Task: estimate the HSE06+D3 result for SbAsSe3 (Pnma).
Answer: computed Eg^dir 0.91 eV, density 5.97 g/cc and energy relative to competing phases 10 meV/atom

Q: What does DFT-PBEsol give for the (001) face of tetragonal ordered Hf0.8Zr0.2N (I4/m, #87)?
A: The surface energy σ is 1.68 J m-2.

Task: estimate the DFT-r2SCAN result for Y2B3 (Cmcm).
Answer: formation enthalpy -0.52 eV atom⁻¹

Task: estimate the r2SCAN+U with the gap of HSE06, with independent particles result for monoclinic Na4CuO3 (Cc, #9).
Answer: film k at 193 nm 0.60 and 193 nm refractive index (RI) of the film 1.81

Task: estimate the DFT-HSE06 result for tetragonal NaAcS2 (I41/amd, #141).
Answer: total magnetic moment per atom 0.00 μ_B/atom

Task: estimate the HSE06 with spin-orbit coupling where it matters, at 300 K result for ε-indium sulfide.
Answer: hole density-of-states effective mass (HSE06) 3.10 mₑ

Q: What does DFT-r2SCAN give for orthorhombic Al4SnO7 (Pmn21, #31)?
A: The atomic volume is 13.5 Å³/atom.

Q: What does r2SCAN+U with independent particles and HSE06's gap, where absorption reaches 1 per μm give for rhombohedral CuFeO3 (R-3, #148) (gap: HSE06, wavelength: 193, thickness: 500) (remark: by direct transitions alone, 0.09 eV above the indirect gap)?
A: The threshold energy hν for an absorption coefficient of 1 per micron is 1.82 eV.

Q: What does DFT-r2SCAN give for V5GeSi2 (I4/mcm)?
A: The atomic volume is 13.2 Å³/atom.

Q: What does r2SCAN+rVV10 give for orthorhombic strontium hexafluorozirconate (SrZrF6) (Cmme, #67)?
A: The formation enthalpy is -4.20 eV atom⁻¹.

Task: estimate the DFT-r2SCAN result for orthorhombic CaYZn4 (Immm, #71).
Answer: atomic volume 20.5 Å³/atom

Task: estimate the DD-r2SCANH with spin-orbit coupling result for cubic perovskite barium zirconate.
Answer: computed band gap 5.59 eV
In experiments on it, the band gap is 4.74 eV (cubic perovskite, UV-visible transmittance).